Simulation summary

| Compound | Space group | Case | Method | Remark | Result | measured |
|---|---|---|---|---|---|---|
| CsCrWCl6 | #8 | transition: Néel | r2SCAN+U+rVV10 fit to orders, mean field | - | mean-field T_N from exchange constants fitted to magnetic orderings 492 K | - |
| TlSbO3 | #147 | - | HSE06 | - | computed minimum direct energy gap 3.62 eV | - |
| Ca2IrAu | Fm-3m | - | PBE | - | cell volume per atom 21.8 A^3/atom | - |
| KCuNi2S4 | #119 | - | r²SCAN | - | largest local moment 0.96 Bohr magnetons; magnetization 0.00 T; magnitude of the spin polarization at the Fermi level 0.0 %; energy advantage of parallel spin alignment over the best alternative arrangement -54 meV per magnetic atom | - |
| K2IrBr6 | #128 | - | r²SCAN | - | density ρ 4.53 g cm⁻³; energy relative to the most stable decomposition products -25 meV per atom; E_coh 2.97 eV per atom | - |
| HgMn(SeCN)4 | I-4 | - | r²SCAN | - | E_f 0.14 eV per atom | - |
| K2Ga2GeAs4 | #72 | gap: HSE06, wavelength: 808, thickness: 500 | an independent-particle absorption spectrum (r2SCAN, shifted to HSE06's gap) | - | computed offset of the absorption edge above Eg 0.90 eV; refractive index at 808 nm 3.10; optical birefringence at 808 nm 0.384 | - |
| Hg2SnSe4 | #82 | - | r²SCAN | - | net spin moment 0.00 μ_B/atom | - |
| CoO2 | #190 | - | r2SCAN+U | - | density ρ 3.29 g cm⁻³; energy relative to the most stable decomposition products 414 meV per atom | - |
| Ta3SI7 | P63mc | - | r2SCAN+rVV10 | - | density ρ 7.24 g cm⁻³; energy relative to the most stable decomposition products -10 meV per atom; E_coh 4.14 eV per atom | - |
| CaMn4O8 | #12 | - | r2SCAN+U | - | energy relative to the most stable decomposition products 37 meV per atom | - |
| LiNi2F6 | #146 | - | r2SCAN+U | - | cell volume per atom 10.7 A^3/atom | - |
| BiHgS2Cl | #11 | - | vdW-DF3-opt2 | - | net spin moment 0.00 μ_B/atom | - |
| ThMg2C2 | #164 | - | r²SCAN | - | cell volume per atom 15.8 A^3/atom | - |
| Sc4In3Pb | #229 | - | r²SCAN | - | net spin moment 0.00 μ_B/atom | - |
| Cu6IrO8Cl | #225 | - | r²SCAN | - | E_f -0.80 eV per atom | - |
| Rb2CuMnCl6 | #139 | - | r2SCAN+rVV10 | - | cell volume per atom 23.7 A^3/atom | - |
| Mg2NbN3 | #36 | - | r²SCAN | - | high-frequency dielectric constant ε∞ (r2SCAN) 5.25 | - |
| perovskite SrSnO3 | #62 | gap: G0W0, wavelength: 589, thickness: 500 | G0W0@r2SCAN | - | computed G₀W₀ quasiparticle gap to which the spectrum is aligned 4.20 eV | band gap 3.93 eV |
| Li12C2O5 | #47 | - | HSE06 | - | computed electronic band gap 4.22 eV | - |
| LiZnFeF6 | #113 | - | r2SCAN+U | - | cell volume per atom 11.1 A^3/atom | - |
| Sc2VSi2 | #71 | - | PBE | - | density ρ 3.71 g cm⁻³; energy relative to the most stable decomposition products 149 meV per atom; E_coh 5.14 eV per atom; density of states at the Fermi level 0.76 per eV per atom | - |
| NbO2 | #14 | - | r2SCAN+D4 | - | cell volume per atom 11.7 A^3/atom | NbO2 (I41/a): volume 11.72 Å³/atom (diffraction) |
| LiCrVF6 | #102 | - | r2SCAN+rVV10 | the magnetic order is undecided | largest local moment 2.53 Bohr magnetons; magnetization 0.71 T; energy advantage of parallel spin alignment over the best alternative arrangement 1 meV per magnetic atom | - |
| AgCo3CrSe5 | #156 | - | r²SCAN | - | largest local moment 2.96 Bohr magnetons; magnetization 0.00 T; energy advantage of parallel spin alignment over the best alternative arrangement -103 meV per magnetic atom | - |
| KNaTa2O6 | Fm-3m | - | r²SCAN | - | net spin moment 0.00 μ_B/atom | - |
| Li2ThTeO6 | #4 | - | r²SCAN | - | density ρ 6.11 g cm⁻³; energy relative to the most stable decomposition products 55 meV per atom; E_coh 5.22 eV per atom | - |
| PbZrO3 | #38 | - | r²SCAN | - | density ρ 7.84 g cm⁻³; energy relative to the most stable decomposition products 41 meV per atom; E_coh 6.11 eV per atom | PbZrO3 (Pbam): density 8.3 g/cm³ |
| Li6Mn5O12 | C2/m | - | r2SCAN+U | - | net spin moment 0.00 μ_B/atom | - |
| Ti3Cd5B4 | P-6m2 | - | r²SCAN | - | bulk modulus K 115 GPa | - |
| SrCaCdSb2 | #36 | - | r2SCAN+rVV10 | - | shear elastic modulus 26.5 GPa; Young's modulus E 65.2 GPa | - |
| BiU2N2 | I4/mmm | - | r²SCAN | - | largest local moment 1.41 Bohr magnetons; magnetization 0.37 T; magnitude of the spin polarization at the Fermi level 68 %; energy advantage of parallel spin alignment over the best alternative arrangement 9 meV per magnetic atom | - |